HgTe in P42/mnm, no. 136 (+1.5% biaxial strain in the (001) plane, other dimensions held) was studied in DFT-PBEsol (remark: without LO-TO splitting), where its maximum zone-center phonon frequency (no LO-TO splitting) equals 131 cm⁻¹. Measurements on HgTe (zinc blende, F-43m) find a highest zone-centre phonon of 116 cm⁻¹ (film, 1.5 K, resonant Raman scattering).